{"compound": "ZrTi2SnS8", "space_group": "P3m1, trigonal", "method": "rVV10", "remark": "without LO-TO splitting", "highest Γ-point phonon frequency [1/cm]": 357}
{"compound": "Co3AgCu4", "space_group": "Cm", "method": "PET-OMat-S (machine-learned potential)", "remark": "without LO-TO splitting", "highest Γ-point phonon frequency [1/cm]": 268}
{"compound": "Rb3NbO8", "space_group": "I-42m, tetragonal", "method": "r2SCAN", "remark": "without LO-TO splitting", "highest Γ-point phonon frequency [1/cm]": 911, "experimental value": "highest zone-centre phonon 838 cm⁻¹ (powder, Raman)"}
{"compound": "CH3N3O2S", "space_group": "P-1, triclinic", "method": "r2SCAN+D3(BJ)", "remark": "without LO-TO splitting", "highest Γ-point phonon frequency [1/cm]": 3177}
{"compound": "BaAlGeH", "space_group": "P3m1, trigonal", "method": "PBEsol", "remark": "without LO-TO splitting", "highest Γ-point phonon frequency [1/cm]": 1244, "experimental value": "highest zone-centre phonon 1250 cm⁻¹ (powder, infrared and inelastic neutron scattering)"}
{"compound": "Pd8Cu", "space_group": "I4/mmm, tetragonal", "method": "MACE-MPA-0 (machine-learned potential)", "remark": "without LO-TO splitting", "highest Γ-point phonon frequency [1/cm]": 184}
{"compound": "Cu2HgGeSTe3", "space_group": "Cm, monoclinic", "method": "MACE-MPA-0 (machine-learned potential)", "remark": "without LO-TO splitting", "highest Γ-point phonon frequency [1/cm]": 271}
{"compound": "ordered MnRu2Si0.5Ge0.5", "space_group": "P4/mmm, tetragonal", "method": "PBEsol", "remark": "without LO-TO splitting", "highest Γ-point phonon frequency [1/cm]": 349}
{"compound": "CrCoFe6", "space_group": "I4/mmm", "method": "PET-OMat-S (machine-learned potential)", "remark": "without LO-TO splitting", "highest Γ-point phonon frequency [1/cm]": 286}
{"compound": "CrPt6In", "space_group": "P4/mmm, tetragonal", "method": "MACE-MPA-0 (machine-learned potential)", "remark": "without LO-TO splitting", "highest Γ-point phonon frequency [1/cm]": 212}
{"compound": "C6H10N2O4", "space_group": "Ibam, orthorhombic", "system": "under 1.5 GPa pressure", "method": "r2SCAN+D3(BJ)", "remark": "without LO-TO splitting", "highest Γ-point phonon frequency [1/cm]": 3243}
{"compound": "C6H7NO3", "space_group": "P21/m, monoclinic", "method": "r2SCAN+D3(BJ)", "remark": "without LO-TO splitting", "highest Γ-point phonon frequency [1/cm]": 3257}
{"compound": "Y3Pt4As4", "space_group": "Immm, orthorhombic", "method": "PBEsol", "remark": "without LO-TO splitting", "highest Γ-point phonon frequency [1/cm]": 284}
{"compound": "C4H12Br6O4Ta2", "space_group": "P-1, triclinic", "system": "under 1.5 GPa pressure", "method": "HSE06+D3(BJ)", "remark": "without LO-TO splitting", "highest Γ-point phonon frequency [1/cm]": 3207}
{"compound": "Ba2AgMg4Al3", "space_group": "P-4m2, tetragonal", "method": "PBEsol", "remark": "without LO-TO splitting", "highest Γ-point phonon frequency [1/cm]": 289}
{"compound": "Fe3CoNi4", "space_group": "P4/mmm, tetragonal", "method": "SevenNet-l3i5 (machine-learned potential)", "remark": "without LO-TO splitting", "highest Γ-point phonon frequency [1/cm]": 285}